Computed values

compound, space group, system, functional, remark, result, experiment
ordered Cd0.4Zn0.6S0.8Se0.2, I-4m2, "(100) face, 7.9 Å film", DFT-r2SCAN, -, calculated lowest direct band-gap energy E_dir 2.304 eV, -
Cu4 Zn5, I4/mmm, "(110) face, 11.2 Å film", DFT-r2SCAN, doubtful, electronic density of states near the Fermi level (within about 0.2 eV) 0.240 states/eV per atom, -
Ga1 In2 P1 Sb2, P3m1, "(11-20) face, 4.4 Å film", DFT-r2SCAN, -, calculated E_gap 1.6 eV, -
Bi1 N9, P-1, "carbon-for-nitrogen substitution (C_N) (site 1 of 9), 1 in 36", HSE06+D3(BJ), -, calculated HOMO-LUMO energy gap ΔE_HL 1.718 eV; M_tot per cell 1 μB; maximum spin magnetic moment on a single atom 0.241 μB, -
CsZn2BO3Cl2, R32, -, DFT-r2SCAN, -, a 4.992 angstrom; c-axis length 28.93 angstrom, -
Cu5 Pt7, P4mm, -, r2SCAN-L, doubtful: it includes the strain energy of another functional's geometry, formation energy from the elements -0.1 eV/atom, -
Al2 Ir3 Mn1, P-3m1, "(10-10) face, 14.7 Å film", SCAN+rVV10, doubtful: it includes the strain energy of another functional's geometry, surface energy 3.1 J/m2, -
Al1 Au2 Ca2, C2/c, "(100) face, 4.9 Å film", DFT-HSE06, -, calculated E_gap 0.0 eV, -
Br1 Cl5 Cs2 Ge1, I4mm, "(100) face, 11.0 Å film", DFT-HSE06, -, conduction band minimum below the vacuum level 4.2 eV, -
Ag2 Cd1 Ge1 S4, Pna21, "lead-for-germanium substitution (Pb_Ge), 1 in 4", DFT-PBEsol, -, substitutional energy 1.2 eV, -
MnCo4Ni4, I4/mmm, "(100) surface, 11.1 Å film", DFT-HSE06, doubtful: it includes the strain energy of another functional's geometry, surface energy 2.0 J/m2, -
Al8 Co1 Pt2 Rh3, Cm, -, TM, doubtful: it includes the strain energy of another functional's geometry, mixing energy relative to Co2PtAl4 and Rh2PtAl4 in the R-3m structure 3.917 meV/atom, -
Nb1 O7 Y3, C2221, -, DFT-HSE06, -, calculated E_gap 4.4 eV, -
As1 La1 Pd1 Rh1 Sb1, P4/nmm, "(100) face, 8.9 Å film", DFT-PBEsol, -, work function 4.2 eV, -
AlB2-type ThSi2, -, "(10-11) face, 10.7 Å film", DFT-HSE06, -, work function 3.8 eV, -
Pd6ZnSi, I4/mmm, "(100) surface, 6.1 Å film", DFT-HSE06, doubtful: it includes the strain energy of another functional's geometry, surface energy 1.3 J/m2, -
L12 Pt3Ag, Pm-3m, -, rev-vdW-DF2, -, electronic density of states near the Fermi level (within about 0.4 eV) 0.890 states/eV per atom, -
D022 NbPd3, I4/mmm, "cadmium-for-niobium substitution (Cd_Nb), 1 in 9", r2SCAN+SOC, doubtful: it includes the strain energy of another functional's geometry, substitutional energy 0.4 eV, -
antiperovskite Sc3InN, Pm-3m, -, DFT-r2SCAN, -, a 4.455 angstrom, a = 4.45 Å (powder)
Cu1 F1 Se1 Sr1, P4/nmm, "(100) face, 8.0 Å film", SOGGA, -, valence band maximum below the vacuum level 3.8 eV, -
Al1 Ge1 P1, P3m1, "(11-20) face, 9.8 Å film", DFT-r2SCAN, -, valence band maximum below the vacuum level 5.2 eV, -
ordered V2In0.5Ga0.5C, P-6m2, -, HSEsol, -, electronic density of states near the Fermi level (within about 0.2 eV) 0.453 states/eV per atom, -
Co6 Nb1 Ta6, R-3m, -, DFT-r2SCAN, -, formation energy from the elements -0.1 eV/atom, -
Bi2 O5 Rb2, P1, -, DFT-PBEsol, "doubtful: the cells may differ in a second way, such as a distortion that only some of them made, so their differences needn't come from the stated change", mean electronic dielectric constant ε_∞ 3.952, -
post-perovskite MgGeO3, Cmcm, "Ru substituting for Ge, 1 in 6", LDA+U, -, M_tot per cell 1.999 μB, -
As4 Nb5 Pd4, I4/m, "(110) face, 14.8 Å film", DFT-PBEsol, -, electronic density of states near the Fermi level (within about 0.2 eV) 0.487 states/eV per atom, -
spinel TiS2, -, -, SCAN+rVV10, -, calculated HOMO-LUMO energy gap ΔE_HL 0.000 eV, -
Cs2 Pt3 Se4, Fmmm, "phosphorus-for-selenium substitution (P_Se), 1 in 16", DFT-r2SCAN, -, a 6.685 angstrom; b lattice parameter 11.43 angstrom; c-axis length 14.07 angstrom; avg. dopant–NN distance (3 neighbors) 2.274 angstrom; ΔV_atom/V_atom -0.196 %, -
hexagonal perovskite CsVCl3, -, "(11-20) face, 7.2 Å film", DFT-HSE06, not the ground state, maximum spin magnetic moment on a single atom 2.618 μB, -
α′-Ag3In, Pm-3m, "V substituting for Ag, 1 in 24", DFT-r2SCAN, -, a 4.185 angstrom; avg. dopant–NN distance (12 neighbors) 2.953 angstrom; ΔV_atom/V_atom 0.021 %, -
Ag1 Ti2 Zr3, P4/mmm, -, r2SCAN+SOC, -, mean atomic volume 20 A^3/atom, -
MgBi2O6, P42/mnm, -, PBEsol+SOC, -, calculated HOMO-LUMO energy gap ΔE_HL 0.000 eV, -